First-principles data

AgCeSn in P63mc, hexagonal | DFT-PBEsol | formation energy: -0.48 eV atom⁻¹
SnGeO4 in P321, at 2 GPa | DFT-r2SCAN | electron band mass: 0.42 m₀
Ga4S2SeTe in P3m1, trigonal | PBE+D3(BJ) | lowest optical phonon frequency at Γ (imaginary shown as negative): 21.70 1/cm
1T-tin diselenide in P-3m1, trigonal | PBE+D3(BJ) (remark: doubtful) | mean atomic volume: 25.5 Å3/atom; vs measured: volume = 25.73 Å³/atom (diffraction)
Hf2N4TiZr in Cm, monoclinic | PET-OMAD-S (machine-learned potential) | lowest optical phonon frequency at Γ (imaginary shown as negative): 128.9 1/cm
Al3Ni in Pm-3m, cubic | MACE-MPA-0 (machine-learned potential) | B_0: 117 GPa
Co9Pb2Sr in P4/mbm, tetragonal | DFT-PBE | cell parameter a: 8.285 Å | lattice parameter c: 5.166 Å
Ge3Ni3PtSi in Pm, monoclinic | SCAN (remark: doubtful: it includes the strain energy of another functional's geometry) | formation energy: -0.44 eV atom⁻¹
ζ-dimanganese nitride, +2.4% uniaxial strain along [001], other dimensions held | PET-OMat-S (machine-learned potential) | energy relative to the unstrained structure: 4.143 meV atom⁻¹ | uniaxial stress (tension positive): 5.524 GPa
platinum (Pt) | SCAN | C44: 40.07 GPa; vs measured: C44 = 76.5 GPa (single crystal, 300 K)
NiAs-type titanium arsenide, -0.8% biaxial strain in the (0001) plane | PET-MAD-S 1.6 (machine-learned potential) (remark: without LO-TO splitting) | highest phonon wavenumber at q = 0 (without LO–TO splitting): 274 1/cm
tetragonal NbRu | DFT-PBEsol | cell parameter a: 3.030 Å | lattice parameter c: 3.366 Å | crystallographic density D_x: 10.43 g/cm3 | average nearest-neighbor distance ⟨d_NN⟩: 2.724 Å; vs measured: a = 3.106 Å (β' martensite, tetragonal, intermediate-temperature phase)
S2Se2TaTi in C2/m, monoclinic, +1.5% biaxial strain in the (100) plane, other dimensions held | PBE+D3(BJ) | electronic DOS in a window of about ±0.2 eV centered on the Fermi energy: 0.437 states/eV per atom | energy relative to the unstrained structure: 4.606 meV atom⁻¹ | mean in-plane normal stress in the tension-positive convention: 2.567 GPa
HfSSe in P3m1, trigonal, -1.5% uniaxial strain along [0001] | DFT (LDA) | energy relative to the unstrained structure: 1.172 meV atom⁻¹ | uniaxial stress (tension positive): -0.805 GPa
CaCdBr4 in C2/m | PET-OMat-S+D3(BJ) (machine-learned potential) | lowest optical phonon frequency at Γ (imaginary shown as negative): 45.19 1/cm
BrClCsIPb in Pmmm, orthorhombic | DFT-PBEsol (remark: without LO-TO splitting) | highest phonon wavenumber at q = 0 (without LO–TO splitting): 118 1/cm
N2NbTi in P4/mmm, tetragonal, +2% uniaxial strain along [100] | rVV10 (remark: doubtful) | energy relative to the unstrained structure: 3.271 meV atom⁻¹
M'-yttrium tantalate, +1% biaxial strain in the (100) plane | DFT-PBEsol | directionally averaged hole effective mass (harmonic mean): 1.855 m₀ | energy relative to the unstrained structure: 1.852 meV atom⁻¹ | mean in-plane normal stress in the tension-positive convention: 2.643 GPa
3C-SiC in F-43m | GW (G₀W₀@LDA) | theoretical direct band gap: 5.735 eV; vs measured: smallest direct gap = 6.0 eV (3C, 298 K)
I6PbSn in R3, rhombohedral | PBE+D3(BJ) | theoretical band gap: 0.64 eV
La3ScO6 in R3, +1.6% biaxial strain in the (0001) plane, other dimensions held | PET-OMAD-S+D3(BJ) (machine-learned potential) | energy relative to the unstrained structure: 6.996 meV atom⁻¹ | mean in-plane normal stress in the tension-positive convention: 3.924 GPa
SSeSn, freestanding sheet | DFT-PBE (remark: without LO-TO splitting) | highest phonon wavenumber at q = 0 (without LO–TO splitting): 321 1/cm
GeSi3 in P-4m2, tetragonal | DFT-PBEsol | mean atomic volume: 20.6 Å3/atom
Ta2Rh in I4/mcm | PET-OMAD-S (machine-learned potential) (remark: without LO-TO splitting) | highest phonon wavenumber at q = 0 (without LO–TO splitting): 308 1/cm